amorphous Si₃N₄ slab bearing 4.3 NH₂ and 4.3 NH per square nanometer of surface, etch step (*N)3Si(NH2) + HF(g) + H2O(g) → (*N)2SiF(NH2) + *NH + H2O(g) (HF breaking the Si-N back bond, with H2O as the proton's relay), reacting Si initially has N nearest neighbors at 1.72, 1.75, 1.77 and 1.77 Å and loses its bond to the one at 1.77 Å, 1.16 nm² cell
functional: rev-vdW-DF2//r²SCAN+rVV10
remark: not checked against measurements; one patch of a glass that a learned potential made; one site of one small amorphous model; the surface is metastable, as it has a lower form
total adsorption energy of the two co-adsorbed reactants (negative for exothermic adsorption): -1.32 eV

amorphous form of InGaZnO₄, O atom (neighbours Ga at 1.89 Å (which has 4 O), Zn at 1.98 Å (4 O), Zn at 2.07 Å (4 O), In at 2.24 Å (5 O); 3.23 Å from the defect) at an O vacancy (charge +2; the missing O was bonded to 1 In, 1 Ga and 1 Zn; nearest metals Zn at 2.0 Å, Ga at 2.3 Å, In at 2.5 Å, Ga at 3.1 Å and Ga at 3.3 Å)
functional: r²SCAN with half a core hole
remark: such values missed their lab check; a learned potential made the glass
O K-edge NEXAFS onset shift referenced to the same atom without the defect: 0.25 eV
ΔE_centroid (O K-edge XAS, relative to the same atom without the defect): -0.04 eV

lone zinc atom on a free-standing one-layer 1T-SnS₂ membrane with one missing S atom in the top face, at the top of the penetration barrier
functional: r²SCAN+rVV10
out-of-plane position relative to the sheet center plane: 0.43 angstrom
net Bader charge of Zn: 0.44 e
Hirshfeld moment on Zn: 0.00 Bohr magnetons
total spin moment of the cell: 0 Bohr magnetons
distance of closest approach between Zn and S atoms: 2.32 angstrom
distance of closest approach between Zn and Sn atoms: 2.48 angstrom

gas-phase silyl-transfer TS leading from the reactants SiH₂I₂ and Si₂H₆ to the products SiH₃SiH₂I and SiH₃I, on the singlet surface
functional: ωB97X-D3(BJ)
imag. freq. (abs. value): 246 cm^-1
silicon–silicon distance for the additional bond joining the two reactants: 2.71 angstrom
Mayer bond order for the extra Si-Si bond linking the two reactants: 0.35
Hirshfeld partial charge summed over the first reactant's atoms: -0.19 e

silicon oxidation by aqueous Cl₂ in the cluster approximation (Si-Si bond of SiH₂(SiH₃)-SiH₃), oxidation in a single elementary step, 1 molar etchant, 3 more waters included explicitly
functional: ωB97M-V/C-PCM//B3LYP-D4
remark: this method missed its lab check; the change with temperature is unreliable
per-bond log10 TST rate (rate in s⁻¹) for 1 M etchant at T = 80 °C: -4.2

Mo(110), with half a layer of O in threefold hollows (2×1), C atom (bonded to 3 H and C) of intact adsorbed BuSH, coverage 0.89 per nm²
functional: r²SCAN on r²SCAN+rVV10 geometries
remark: at best metastable, as a reacted form is lower; the hole is probably overscreened in this small cell
final-state Bader charge of C, including the core-hole charge: -1.11 e
Bader electron gain ΔN of the adsorbate in response to core ionization (overestimates the transferred charge): 0.30

α-cristobalite SiO₂(101) with 4.9 Q3 silanols (single Si-OH) per nm², reaction Zn-O-H* + HfCl4 → Zn-O-HfCl3* + HCl (next cycle's ligand exchange; following O-H* + ZnMe2 → O-ZnMe* + CH4 and then O-ZnMe* + H2O → O-Zn(OH)* + CH4; the grafted Zn is bonded to one O and one OH of the surface), surface cell area 1.63 nm²
functional: r²SCAN+rVV10
remark: not checked against measurements
energy of adsorption before reaction, with negative values for bound states: -1.97 eV
reaction energy from separated reactants to separated products: -0.34 eV
pre-desorption reaction energy, from separated reactants to adsorbed products: -0.68 eV
desorption energy of the gaseous product: 0.34 eV

gas-phase reaction HfCl4 + SiH(NH2)3 → HfHCl3 + SiCl(NH2)3, second reactant: a molecular model of a hydride on nitride; surface modeled: silicon nitride
functional: PBE0-D3(BJ)//ωB97X-D3(BJ)
remark: not checked against measurements; the pair has a much lower bound form, so the molecule may stay on the site instead
enthalpy change of the reaction at 298 K: 82.7 kJ/mol

IrF₃ in R3̄c
functional: rev-vdW-DF2
remark: not checked against measurements
formation energy per atom: -1.3 eV per atom
observed: formation enthalpy = -1013 kJ/mol for Ir2F6 (0 K)

clean (0001) surface of ruthenium, inhibitor layer of dichlorodimethylsilane (bound by SiMe2Cl2 → SiC2H5Cl2* + ½ H2), 1.57 nm² surface unit cell
functional: optB88-vdW//r²SCAN+rVV10
remark: r2SCAN+rVV10 missed its lab check on layers' densities and losses; a denser layer of further products may form; a molecule has in effect broken
reaction energy per added molecule from 1.9 to 2.5 per nm²: -0.58 eV

gas-phase dissociative ionization e⁻ + Ir(CO)(CNMe) → Ir(CNMe) + CO⁺ + 2 e⁻, CNMe: methyl isocyanide
functional: ωB97M-V//ωB97X-D3(BJ)
remark: not checked against measurements
reaction threshold energy from thermochemistry at 0 K: 16.45 eV

lutetium–thallium neutral-atom pair in isolation, lowest state found, referenced to the free atoms
functional: scalar-relativistic CCSD(T)
remark: not checked against measurements; lacks spin-orbit coupling, which matters here
interaction energy at a separation of 1.2 Å: 133.1 eV
interaction energy at a separation of 1.3 Å: 88.57 eV
interaction energy at a separation of 1.4 Å: 59.54 eV
interaction energy at a separation of 1.5 Å: 40.17 eV
interaction energy at a separation of 1.6 Å: 27.18 eV
interaction energy at a separation of 1.8 Å: 12.27 eV

AlP in F4̄3m, shifted (110) APB, after in-plane rigid-body translation from the ideal structure, repeat period 30 Å
functional: HSE06 on r²SCAN geometries
remark: not checked against measurements
calculated reference band gap, defect-free bulk: 2.281 eV

amorphous In-Zn oxide (In:Zn = 1:5), O atom (of a hydroxyl; neighbours Zn at 1.98 Å (which has 3 O), Zn at 2.06 Å (5 O), In at 2.27 Å (7 O); H at 0.972 Å; 0.97 Å from the defect) at interstitial H (charge -1; as a hydroxyl; nearest metals Zn at 2.4 Å, Zn at 2.5 Å, Zn at 2.5 Å, Zn at 2.5 Å and Zn at 2.6 Å)
functional: r²SCAN
remark: such values missed their lab check; a learned potential made the glass; it may ionize in a larger cell; metals trap two of the electrons, and in HSE06 such forms are almost never as stable as charge +1
¹⁷O quadrupole coupling constant (C_Q): -6.59 MHz
asymmetry parameter of the nuclear quadrupole interaction: 0.27

diamond-cubic Ge in Fd3̄m, Hᵢ-V(Ge) pair, at the measured lattice, charge -3, C3v symmetry, local vibrational mode: the highest of 2, mainly a stretch of Ge-H
functional: HSE06
remark: the cell may be too small
vibrational wavenumber in the harmonic approximation using a cell with 64 sites and a single k point: 1980 cm^-1

outward diffusion of H at the Ir(111) surface, the most weakly bound atom of an adsorbed layer of 15.5 H atoms/nm² (9 per cell), with the others left on the surface, from its most stable site up to 2.15 Å deep to that on the surface
functional: RPBE on rescaled rev-vdW-DF2 geometries
remark: not checked against measurements; a lower route may have been missed
overall barrier height excluding zero-point energy: 0.00 eV